Simulation summary

MoRuCoSi3 [R3m], As substituting for Si (next to 4 Co and 6 Si), 1 in 18 by DFT-PBEsol → N(E) within ~0.4 eV of E_F 0.370 states/eV per atom
CdMn2Br6 [C2/m], sheet, 2 layers by r2SCAN+rVV10 → net magnetization 1.1 μ_B/atom
Pd4Te(110) surface [No. 114], film thickness 3.8 Å by r2SCAN+SOC → workfunction 4.7 eV
CrMnPd6 [No. 123] by PBEsol+DMFT → maximum PM-phase persistent d-shell moment 4.212 Bohr magnetons, largest instantaneous d-shell magnetic moment 4.321 Bohr magnetons
C2N2H5Cl [No. 36], free-standing 2D crystal, 2-layer stack by r2SCAN+D3(BJ) → energy of cleavage 0.3 J/m²
ScNbGe [P4/nmm], (001) surface, 7.4 Å film by DFT-PBEsol → workfunction 2.6 eV
CsRbSr2Cl6 [No. 65] by PET-OMat-S+D3(BJ) (machine-learned potential) → formation energy per atom -2.6 eV atom⁻¹
epsilon-indium monoselenide [No. 187], substitutional Pt impurity at the Se site (site 1 of 2), 1 of 16 replaced by DD-RSH-CAM → computed widest gap in the density of states around E_F 1.538 eV, computed HOMO-LUMO energy gap ΔE_HL 1.538 eV; vs experiment: undoped InSe (P-6m2): band gap 1.31 eV (4 K, near-band-edge photoluminescence peak)
Sr2Pt8SbP11 [No. 1] by DFT-PBEsol → formation energy per atom -0.8 eV atom⁻¹
BaCa2Mg2Sn2 [R-3m], Ag substituting for Mg, 1 in 8 by mTASK → N(E) within ~0.4 eV of E_F 0.104 states/eV per atom
MgO2 [Pa-3], Ba substituting for Mg, 1 in 16 by DFT-r2SCAN → ΔE_sub 1.9 eV
CdBiO3 [No. 146] by DFT (LDA) → bulk modulus 117 GPa